Computed values

* MgCu2-type SrAl2 in #227: GGA-PBEsol (remark: without LO-TO splitting) top zone-centre optical mode 303 cm-1
* tetragonal YPS4 in #82: PET-OMat-S+D3(BJ) (machine-learned potential) (remark: without LO-TO splitting) top zone-centre optical mode 537 cm-1
* zincblende BeSe in #216: LDA (remark: without LO-TO splitting) top zone-centre optical mode 520 cm-1; vs expt.: BeSe (F-43m): highest zone-centre phonon 501 cm⁻¹ (film, Raman scattering)
* hexagonal hafnium vanadium niobium nitride (HfV2NbN4) in #187: r²SCAN (remark: without LO-TO splitting) top zone-centre optical mode 684 cm-1
* trigonal Pd2Cd3 intermetallic in #164: rev-vdW-DF2 (remark: without LO-TO splitting) top zone-centre optical mode 177 cm-1
* tetragonal Ag2BC2 in #139: MACE-MPA-0 (machine-learned potential) (remark: doubtful: it relaxed to a cell whose proportions differ from the given one's by over 8%; without LO-TO splitting) top zone-centre optical mode 1275 cm-1
* cubic scandium lead carbide (Sc3PbC) in #221: LDA (remark: without LO-TO splitting) top zone-centre optical mode 514 cm-1
* hexagonal Rh3Cu intermetallic in #187: PET-OMAD-S (machine-learned potential) (remark: without LO-TO splitting) top zone-centre optical mode 253 cm-1
* trigonal indium gallium nitride (In2GaN3) in #164, +2% biaxial strain in the (0001) plane: GGA-PBEsol (remark: without LO-TO splitting) top zone-centre optical mode 533 cm-1
* chalcopyrite CuGaS2 in I-42d: PET-OMAD-S (machine-learned potential) (remark: without LO-TO splitting) top zone-centre optical mode 351 cm-1; vs expt.: highest zone-centre phonon 372 cm⁻¹ (chalcopyrite, Raman spectroscopy)
* tetragonal cadmium scandium selenide (CdSc2Se4) in #82: GGA-PBEsol (remark: without LO-TO splitting) top zone-centre optical mode 288 cm-1
* B2 CoAl, +0.75% uniaxial strain along [110]: GGA-PBEsol (remark: without LO-TO splitting) top zone-centre optical mode 343 cm-1
* tetragonal TiTaRu2 intermetallic in #123: GGA-PBEsol (remark: without LO-TO splitting) top zone-centre optical mode 278 cm-1
* rocksalt NaBr, -1% biaxial strain in the (110) plane: GGA-PBEsol (remark: without LO-TO splitting) top zone-centre optical mode 148 cm-1; vs expt.: NaBr (Fm-3m): highest zone-centre phonon 135 cm⁻¹ (film, far-infrared transmission)
* trigonal potassium titanium sulfide (KTiS2) in #164: PET-MAD-S 1.6 (machine-learned potential) (remark: without LO-TO splitting) top zone-centre optical mode 404 cm-1
* half-Heusler TiPdGe, at 10 GPa: GGA-PBEsol (remark: without LO-TO splitting) top zone-centre optical mode 279 cm-1